CHGNet 0.3.0 (machine-learned potential) run on ZrO2 (space group P42/nmc), +2.4% biaxial strain in the (001) plane, other dimensions held finished: lowest zone-center optical phonon frequency (negative if imaginary) = -76.59 1/cm
MACE-MPA-0 (machine-learned potential) run on TaAlO₄ (space group #2), P1̄-type order, 53% pairs of dissimilar atoms finished: relative energy E_rel (reference: C2/m ordering) = 42.94 meV/atom
mBJ run on Zn3InGaO6 (space group R3m), +3.6% biaxial strain in the (0001) plane finished: calculated minimum direct band gap = 2.677 eV
GFN1-xTB (tight binding) run on In₃BP₄ (space group #215) finished: isotropic shear modulus μ (Hill approximation) = 27.89 GPa, Hill Young's modulus EH = 74.86 GPa, C11 = 107.5 GPa, C12 = 64.79 GPa, C44 = 33.33 GPa, Poisson's ratio (Voigt–Reuss–Hill average) = 0.342
GFN1-xTB (tight binding) run on anatase TiO2 (space group I41/amd), -1% uniaxial strain along [110] (remark: without LO-TO splitting) finished: highest optical phonon frequency at Γ = 552 1/cm; vs measured: unstrained TiO2 (anatase, I41/amd): highest zone-centre phonon 639 cm⁻¹ (powder, Raman)
DFT (LDA) run on RuO4 (space group C2/c) finished: calculated band gap = 2.3 eV
DFT-PBEsol run on TaNbB2 (space group Amm2), +2.25% shear strain between [001] and [100] finished: DOS near EF (about ±0.2 eV) = 0.222 states/eV per atom, Fermi-surface average of vF = 6.080 10⁵ m/s, total energy per atom referenced to zero strain = 3.704 meV/atom, τ = 4.737 GPa
GFN1-xTB (tight binding) run on ordered GaP₀.₅As₀.₅ (space group #156), -0.8% [0001] uniaxial strain finished: V/N = 23 Å³ per atom
DFT-PBEsol run on Pt₂Ti₂SiGe (space group #115), -3.6% [100] uniaxial strain finished: calculated band gap = 0.7 eV
PET-OMat-S (machine-learned potential) run on NbSi₂CGe₂ (space group #44) finished: isotropic shear modulus μ (Hill approximation) = 36.04 GPa, Hill Young's modulus EH = 96.56 GPa
DFT-PBEsol run on B4 MgSe finished: E_form = -1.2 eV per atom; vs measured: MgSe (phase not stated): formation enthalpy -272.9 kJ/mol
DFT-r2SCAN run on MnCr₂Ag₂O₇ (space group #113) finished: net magnetization = 0.6 Bohr magnetons per atom